DFT results

Crystal, Space group, Case, experimental value, Method, Remark, Result
SnMo3S4Se4, No. 25, -, -, PBE+D3(BJ), -, density of states N(E) averaged over approximately E_F ± 0.4 eV 0.238 states/eV per atom
Hg3Se2Te, No. 164, -, -, DFT (PBEsol), doubtful, density of states N(E) averaged over approximately E_F ± 0.2 eV 0.481 states/eV per atom
NbFeBa2O6, No. 123, +1.2% [001] uniaxial strain, -, r2SCAN meta-GGA, not the ground state, average lateral strain -0.275 %
rock-salt MgSe, -, -, "MgSe (zinc blende, F-43m): band gap = 4.05 eV (300 K)", HSE06@PBE, -, calculated energy band gap 2.71 eV
TiZrO4, No. 119, "uniaxial strain ∥ [001]: +3%, transverse dimensions constant", "unstrained TiZrO4 (alloy, Pbcn): highest zone-centre phonon = 799 cm⁻¹ (Raman spectroscopy)", DFT (PBE), without LO-TO splitting, ω_max(Γ) 617 cm-1
MnBr2, C2/m, on the lattice of MnCl2, -, rVV10, -, magnetization M 0.00 μ_B/atom
ZrTaBa2O6, No. 123, under 5 GPa pressure, -, PBE+rVV10L, -, density of states N(E) averaged over approximately E_F ± 0.2 eV 0.187 states/eV per atom
V4BaCs2O12, No. 123, -, -, TPSS, -, CBM effective mass 2.60 m₀
CrSiTe3, -, atomically thin sheet, -, MS2, -, E_vac − E_CBM 4.49 eV
AlIn5P6, No. 6, under biaxial strain of +0.5% in the (001) plane, -, DFT (PBE), -, mean atomic volume 25.6 Å^3/atom
Ca6As2Cl3Br3, Pmmm, -, -, DFT (PBEsol), -, CBM effective mass 0.37 m₀
CsGaF4, I-4m2, -, -, RPBE, -, CBM effective mass 0.71 m₀
YSc6InN8, C2/m, -, -, DFT (PBE), -, mean atomic volume 12.1 Å^3/atom
Pb6S5Se, No. 12, -, -, revPBE, -, calculated energy band gap 0.49 eV
NiPt2Ru, No. 123, -, -, DFT (PBE), doubtful, Fermi velocity averaged over the Fermi surface 2.598 10⁵ m/s
In3PAs2, No. 25, under biaxial strain of -2% in the (001) plane, -, DFT (PBEsol), -, frequency of the lowest Γ-point optical mode (negative values denote imaginary frequencies) 37.17 cm-1
Mo2NbEr, No. 10, with the lattice vectors of ZrNbMo2, -, DFT (PBEsol), -, average distance from each atom to its closest neighbor 2.733 Å; average nearest-neighbor distance at the 14-coordinate Er site 3.007 Å
AgCs2SbCl6 double perovskite, -, "+2% equibiaxial strain in (110), other strain components zero", -, DFT (PBEsol), -, calculated minimum direct band gap 2.222 eV
Fe2BiTiO6, No. 146, -, -, rSCAN, doubtful: it includes the strain energy of another functional's geometry, E_form -1.98 eV atom⁻¹
RuPbO3, No. 74, -, -, HSEsol, -, calculated energy band gap 0.00 eV
Sb2STe2, -, "atomically thin sheet, both in-plane lattice constants changed by +1.2%", -, r2SCAN meta-GGA, -, strain energy 1.180 meV atom⁻¹; mean normal membrane stress (tension positive) 0.528 N/m
ZrHfSe4, No. 115, under 2 GPa pressure, -, WC, -, mean atomic volume 22.9 Å^3/atom
Mg6S3Te2Se, No. 157, -, -, DFT (PBE), -, CBM effective mass 0.24 m₀
ZnMgO2, No. 156, -, -, MACE-MPA-0 (machine-learned potential), without LO-TO splitting, ω_max(Γ) 507 cm-1
Te-I, -, -1.5% [11-20] uniaxial strain, -, PBE+rVV10L, -, strain energy 0.675 meV atom⁻¹; axial stress under uniaxial loading (tensile positive) -0.425 GPa
TiCoBi, F-43m, -, -, r2SCAN meta-GGA, without LO-TO splitting, ω_max(Γ) 239 cm-1
RuO4, C2/c, +0.75% biaxial strain in the (100) plane, -, r²SCAN+D3(BJ), -, calculated minimum direct band gap 2.669 eV
TiSiO4, No. 5, "uniaxial strain ∥ [001]: +4.5%, transverse dimensions constant", -, DFT (PBEsol), -, strain energy 9.642 meV atom⁻¹; axial stress under uniaxial loading (tensile positive) 4.492 GPa
L10 ZnPd, -, -0.8% [001] uniaxial strain, -, PET-MAD-S 1.6 (machine-learned potential), -, frequency of the lowest Γ-point optical mode (negative values denote imaginary frequencies) 180.5 cm-1
KGeAsCl2, No. 187, under 3 GPa pressure, -, LAK, -, density of states N(E) averaged over approximately E_F ± 0.2 eV 0.888 states/eV per atom
MoHfTi2C4, No. 12, +2.4% [010] uniaxial strain, -, DFT-LDA, -, mean atomic volume 10.5 Å^3/atom
GeSi7C8, P3m1, -0.75% uniaxial strain along [0001], -, DFT (PBE), -, CBM effective mass 0.36 m₀